Computed values

compound & space group & system & experimental value & functional & remark & result \\
\hline
MoNi5Si6 & P4mm & - & - & mBEEF & - & cell volume per atom 11.7 Å3/atom \\
N4Rb2TiW & I-4 & - & - & PBEsol & - & effective mass of electrons 0.58 mₑ \\
CF3GeI3 & C2/m & - & - & HSE06+D3 & - & cell volume per atom 32.1 Å3/atom \\
AuCuNi2Sn4 & P-3m1 & - & - & HSE06 & - & ΔE_f -0.20 eV/atom \\
cubic magnesium germanide & - & +1% strain applied along the [001] axis & unstrained Mg2Ge (antifluorite, Fm-3m): band gap = 0.54 eV (298 K, indirect) & MN12-SX & - & theoretical VBM–CBM gap 0.68 eV \\
BaInP & P6_3/mmc & - & - & PET-OMat-S (machine-learned potential) & - & lowest ω_opt(Γ) (< 0 if imaginary) -92.25 cm^-1 \\
Al6MoO12 & R-3 & - & - & MS-B86bl & doubtful & effective mass of electrons 6.38 mₑ \\
Ni2Si2Zr & I4/mmm & under biaxial strain of +1% in the (001) plane & unstrained Ni2Si2Zr (I4/mmm): volume = 13.61 Å³/atom (diffraction) & CHGNet 0.3.0 (machine-learned potential) & - & cell volume per atom 13.9 Å3/atom \\
Ag2Ga2Pr & I4/mmm & - & - & PET-OMat-S (machine-learned potential) & - & elastic constant C44 32.30 GPa; Poisson's ratio ν_H in the Hill approximation 0.362; polycrystalline longitudinal sound velocity 3.649 km/s; S-wave velocity of the polycrystalline material 1.696 km/s; θ_D from elastic constants 205.9 K \\
Cu2BiAlSe4 & I-42m & - & - & SevenNet-0 (machine-learned potential) & - & elastic constant C44 15.08 GPa; Poisson's ratio ν_H in the Hill approximation 0.389; polycrystalline longitudinal sound velocity 3.385 km/s; S-wave velocity of the polycrystalline material 1.442 km/s; θ_D from elastic constants 165.8 K \\
Al2O6Te & P-31m & under biaxial strain of +3% in the (11-20) plane & - & PBEsol & - & theoretical smallest direct gap 1.256 eV \\
Ag4WO5 & I4/m & -1% biaxial strain in the (001) plane & - & PET-OMat-S (machine-learned potential) & - & E_strained − E_unstrained 0.722 meV atom⁻¹; average in-plane stress (tensile positive) -0.816 GPa \\
SnS (tin monosulfide) & Imm2 & +2% strain applied along the [001] axis & unstrained SnS (Pnma): volume = 24.31 Å³/atom (diffraction) & vdW-DF3-opt1 & - & cell volume per atom 24.4 Å3/atom \\
CdMg3P3Rb & Pmm2 & - & - & HSE06 & - & effective mass of electrons 0.37 mₑ \\
C5H4N2O2 & P2_1/m & P = 4 GPa & - & HSE06+D3(BJ) & - & theoretical VBM–CBM gap 4.19 eV \\
Nb2C (diniobium carbide) & P-3m1 & - & - & r2SCAN & - & electronic DOS in a window of about ±0.2 eV centered on the Fermi energy 0.335 states/eV per atom \\
CoO6PtSr3 & R-3c & - & - & LDA & - & maximum local spin moment 2.482 Bohr magnetons \\
Ni3C & P6322 & - & - & r2SCAN & - & bulk modulus 233 GPa \\
AlGeTa4 & I422 & - & - & PBEsol & - & cell volume per atom 16.6 Å3/atom \\
NSc2Te & P4/mmm & - & - & r2SCAN & - & ΔE_f -0.76 eV/atom \\
BCu2InSe4 & Fmm2 & - & - & r2SCAN0 & - & theoretical VBM–CBM gap 1.70 eV \\
GdAG (gadolinium aluminum garnet) & - & using the Gd3Ga5O12 cell parameters & - & r2SCAN & - & Poisson's ratio ν_H in the Hill approximation 0.216; polycrystalline longitudinal sound velocity 6.880 km/s; S-wave velocity of the polycrystalline material 4.141 km/s; θ_D from elastic constants 598.1 K \\
scheelite-type potassium pertechnetate & I4_1/a & under biaxial strain of -0.8% in the (001) plane & unstrained KTcO4 (I41/a): volume = 16.99 Å³/atom (diffraction) & PET-OMat-S (machine-learned potential) & - & cell volume per atom 17.9 Å3/atom \\
Ca2CoNi3 & C2/m & using the Ca2CoPt3 cell parameters & - & r2SCAN & - & bulk modulus 43 GPa \\
C8H6BrN3O2 & P-1 & under biaxial strain of +2.4% in the (001) plane & unstrained C8H6BrN3O2 (P-1): volume = 11.27 Å³/atom (298 K, diffraction) & r2SCAN+rVV10 & - & cell volume per atom 10.8 Å3/atom \\
Ta2Co3NiSi6 & R3m & at 12 GPa & - & r2SCAN & - & a 3.754 Å; cell parameter along the c axis 38.49 Å; crystal density 8.123 g/cm^3; mean NN distance 2.271 Å; minimum first-shell coordination distance d_min of Ni 2.295 Å; longest Ni–neighbour distance in the first coordination sphere 2.305 Å \\
Al5As2GaNP3 & Pm & - & - & PBEsol & - & θ_D from elastic constants 459.7 K \\
Cr5Ni & Cmmm & - & - & r2SCAN & doubtful: it includes the strain energy of another functional's geometry & ΔE_f 0.15 eV/atom \\
GePtTa & Pnma & - & - & r2SCAN & - & bulk modulus 194 GPa \\
PbPd4Sc4Sn & P4/mbm & - & - & r2SCAN & - & cell volume per atom 19.3 Å3/atom \\
Ni7W & P-6m2 & under uniaxial strain of +3% in the [1-100] direction, other dimensions fixed & - & EAM (force field) & - & E_strained − E_unstrained 6.642 meV atom⁻¹; axial stress under uniaxial loading (tensile positive) 5.856 GPa \\
hR24-tungsten triboride & - & - & - & HSE06 & - & electronic DOS in a window of about ±0.2 eV centered on the Fermi energy 0.083 states/eV per atom \\